Calculated properties

According to PBEsol+SOC, PuIn₃ in Pm-3m has a density of states within about 0.4 eV of the Fermi level of 1.340 states/eV per atom, a largest spin moment on one atom of 4.935 μB and a largest orbital moment on one atom, in size of 2.314 μB.
According to PBEsol, AlB₂ in P6/mmm has a bulk modulus of 191 GPa. In the lab, AlB2 (P6/mmm) shows a bulk modulus of 170 GPa.
At the HSE06 level, wurtzite CdTe in P63mc (+2.4% shear strain between [11-20] and [1-100]) shows a calculated smallest direct gap of 1.492 eV, a hole mass (harmonic mean over directions) of 0.273 m_e, an energy relative to the unstrained cell of 0.870 meV/atom and a shear stress of 0.329 GPa. In experiments on CdTe (P63mc), the band gap is 1.47 eV (film, UV-Vis absorption). In experiments on unstrained CdTe (F-43m), the hole mass is 0.72 m_e.
At the PET-OMat-S (machine-learned potential) level, TiSe in Pnma shows a volume of 17.6 Å³ per atom. In the lab, it shows a volume of 17.56 Å³/atom (diffraction).
At the PBEsol level, Pt5Ge in C2/m shows a lattice constant a of 4.406 Å, a lattice constant b of 9.546 Å, a lattice constant c of 4.436 Å, a density of 19.19 g/cm³, a mean distance to the nearest neighbour of 2.680 Å and a β of the conventional cell of 103.5 °.
According to HSE06, TaNb₂Cr₂N₅ in Imm2 has a density of states within about 0.2 eV of the Fermi level of 0.296 states/eV per atom, a spin polarisation near the Fermi level of -9.94 % and a largest spin moment on one atom of 2.586 μB.
At the PBEsol level, Y₂Ni₆AlTl₃ in C2/m (+3% biaxial strain in the (100) plane) shows a volume of 17.1 Å³ per atom.
At the PET-OMAD-S (machine-learned potential) level, Ta₂NbSiC₄ in P3m1 shows a lowest optical phonon at the zone centre (negative if imaginary) of 69.11 cm⁻¹.